RbCuZrSe3 (Cmcm): calculated and measured properties

Band gap. Calculations give 0.09 eV with LDA, 1.00 eV with HSE06, on the r²SCAN+rVV10 structure, 0.42 eV with vdW-DF2, 0.49 eV with r²SCAN+D3, 0.27 eV with PBE, 1.02 eV with HSE06, 0.51 eV with r2SCAN, 1.68 eV with PBE0, 0.94 eV with HSEsol, 0.15 eV with PBEsol, 0.33 eV with revPBE, 0.61 eV with HLE17, on the r²SCAN+rVV10 structure, 0.56 eV with mBJ, on the r²SCAN+rVV10 structure and 0.20 eV with PBE+D3. In the lab it is 0.95 eV (diffuse reflectance).